triclinic Ca16FeSi7O32 [#1] / DFT-r2SCAN / cell volume per atom 12.3 Å³ per atom
orthorhombic CaYO(BO3) [#62] / r2SCAN+rVV10 / cell volume per atom 12.7 Å³ per atom
orthorhombic ScInN2 [#33] / DFT-r2SCAN / cell volume per atom 14.9 Å³ per atom
monoclinic CuZr24W7N48 [#8] / DFT-r2SCAN / cell volume per atom 12.4 Å³ per atom
monoclinic Gd4Mg3Rh2 [#10] / DFT-r2SCAN / cell volume per atom 25.2 Å³ per atom
MgZr2Ag [P4mm] / DFT-r2SCAN / cell volume per atom 21.2 Å³ per atom
monoclinic NiOsSb6 [#12] / r2SCAN+rVV10 / cell volume per atom 24.4 Å³ per atom
orthorhombic AgSn2Sb3 [#71] / DFT-r2SCAN / cell volume per atom 27.0 Å³ per atom
hexagonal CaHgPb [#194] / r2SCAN+rVV10 / cell volume per atom 27.5 Å³ per atom [experimental value: volume = 25.62 Å³/atom (diffraction)]
rhombohedral Zr2BS [#166] / r2SCAN+rVV10 / cell volume per atom 16.4 Å³ per atom
monoclinic Zr5NbC5 [#12] / DFT-PBEsol / cell volume per atom 13.5 Å³ per atom
NiSbS3 [C2/m] / r2SCAN+rVV10 / cell volume per atom 20.0 Å³ per atom
hexagonal Ta5N6 [#193] / DFT-r2SCAN / cell volume per atom 11.4 Å³ per atom [experimental value: volume = 10.92 Å³/atom (diffraction)]
monoclinic Ca2VN3 [#15] / DFT-r2SCAN / cell volume per atom 14.0 Å³ per atom [experimental value: volume = 14.09 Å³/atom (293 K, diffraction)]
tetragonal Ti8FeCu3 [#123] / DFT-r2SCAN / cell volume per atom 14.9 Å³ per atom
Ga3AlN4 [Cm] / r2SCANh / cell volume per atom 11.1 Å³ per atom
tetragonal BiFeO3 / r2SCAN+U / cell volume per atom 13.3 Å³ per atom [experimental value: BiFeO3 (R3c): volume = 12.48 Å³/atom (diffraction)]
triclinic Co2Ni13 [#2] / DFT-r2SCAN / cell volume per atom 10.5 Å³ per atom
orthorhombic Ba2MnTe3 [#62] / SCAN / cell volume per atom 36.9 Å³ per atom [experimental value: volume = 36.36 Å³/atom (diffraction)]
Tb6Ni2Ga [Immm] / DFT-r2SCAN / cell volume per atom 24.6 Å³ per atom
Fe3Co3Si2 [R3m] / DFT-r2SCAN / cell volume per atom 10.8 Å³ per atom
rhombohedral Ag6ScF12 [#148] / r2SCAN+rVV10 / cell volume per atom 14.4 Å³ per atom
rhombohedral SrAl2Sb2O7 [#155] / DFT-r2SCAN / cell volume per atom 16.1 Å³ per atom
hexagonal HfNiAl [#189] / DFT-r2SCAN / cell volume per atom 15.4 Å³ per atom